Computed values

crystal; symmetry; case; expt.; method; remark; result
tantalum-doped WS2 containing 25 mol% MoS2, with a dopant concentration of 10^20.5 cm⁻³, grown at 1100 °C and anion share 0.92; -; -; -; VASP (PBEsol with hybrid band edges); -; "log₁₀(p/cm⁻³) 19.76; acceptor energy level 0.200 eV; dopant supersaturation -0.0241 eV"
KLuS2; R-3m; -; volume 24.61 Å³/atom (301 K, diffraction); r2SCAN meta-GGA; -; volume per atom 24.8 Å³ per atom
Si: silicon with 1 F and 2 Si added, structure 3dae2d; -; -; -; our DFT code (PBEsol); -; energy referenced to the starting point -1.62 eV
BaPd2Ag(0001) surface; R-3m, No. 166; alt. termination; -; r2SCAN meta-GGA; -; specific surface energy 0.74 J/m²
Y2NiIn; Amm2; -; -; r2SCAN meta-GGA; -; volume per atom 24.0 Å³ per atom
La2NiGa; Amm2, No. 38; -; -; r2SCAN meta-GGA; -; E_f -0.42 eV atom⁻¹
NaGaI2; Cmcm, No. 63; -; -; r2SCAN+rVV10; -; E_f -0.86 eV atom⁻¹
CdTe with 50% ZnTe, doped with 10^18 cm⁻³ P, grown at 650 °C with anion share 0.8 and 10^−1 bar of hydrogen, annealed at 400 °C; -; -; -; VASP (PBEsol); in holes, at the solubility limit; log₁₀(doping limit/cm⁻³) 18.54